Computed values

According to PET-MAD-S 1.6 (machine-learned potential), Hg₂Cd₄SeSTe₄ [C2, monoclinic] has a volume of 33 Å³ per atom.
According to PET-OMAD-S (machine-learned potential), cubic CdTe has a volume of 34 Å³ per atom. As measured, CdTe (F-43m) has a volume of 34.01 Å³/atom (diffraction).
According to PBEsol, CuNiCo [P3m1, trigonal] has a volume of 11 Å³ per atom.
According to MACE-MPA-0 (machine-learned potential), Sn₂Ni₃CoV₂ [Pn-3m, cubic] has a volume of 14 Å³ per atom.
At the LDA level, MoSeTe [P-3m1] shows a volume of 21 Å³ per atom.
According to PBEsol, LuScO₃ [C2/m, monoclinic] has a volume of 12 Å³ per atom.
At the PET-MAD-S 1.6 (machine-learned potential) level, Ga₃Al₃P₂As₃Sb [Cm, monoclinic] shows a volume of 23 Å³ per atom.
According to r²SCAN, Ca2SnPBr3 [P4/mmm] has a volume of 30 Å³ per atom.
According to PBEsol, ordered In₀.₇₅Ga₀.₂₅P [P-43m, cubic] has a volume of 24 Å³ per atom.
At the r2SCAN+D3(BJ) level, PtHfS₄ [C2/m, monoclinic] shows a volume of 21 Å³ per atom.
At the LDA level, Ge₂SbBiSe₅ [P3m1, trigonal] shows a volume of 24 Å³ per atom.
According to PET-OMat-S (machine-learned potential), RuW [R-3m, rhombohedral] has a volume of 15 Å³ per atom.
At the PBE level, Pb3HgSeTe3 [Amm2] shows a volume of 34 Å³ per atom.
According to rev-vdW-DF2, alpha-GeSe [Pnma] has a volume of 23 Å³ per atom. Experimentally, GeSe (Pnma) has a volume of 22.91 Å³/atom (diffraction).
At the PBEsol level, TlScRbCsCl₆ [F-43m, cubic] shows a volume of 32 Å³ per atom.
At the PET-OMat-S (machine-learned potential) level, Cd3ZnSSe3 [Cm] shows a volume of 27 Å³ per atom.
At the r²SCAN level, wurtzite ZnSe [P6₃mc, hexagonal] shows a volume of 23 Å³ per atom. Experimentally, it has a volume of 22.39 Å³/atom (diffraction).
According to PET-OMAD-S (machine-learned potential), Mg6SSe2Te3 [Cm] has a volume of 29 Å³ per atom.
According to PBEsol, In₆Ga₂BAl₃Sb₁₂ [P1, triclinic] has a volume of 31 Å³ per atom.
At the PBE+D3(BJ) level, BiSbTe₃ [P2₁/m, monoclinic] shows a volume of 33 Å³ per atom.
According to PBE, InSb-I has a volume of 37 Å³ per atom. As measured, InSb (F-43m) has a volume of 34.12 Å³/atom (diffraction).
At the PBE+D3(BJ) level, GaIn₅Se₆ [Cm, monoclinic] shows a volume of 28 Å³ per atom.
At the PBEsol level, CuAg₃I₄ [P-43m, cubic] shows a volume of 32 Å³ per atom.
At the PET-MAD-S 1.6+D3(BJ) (machine-learned potential) level, cubic antiperovskite Ba₃NAs shows a volume of 31 Å³ per atom.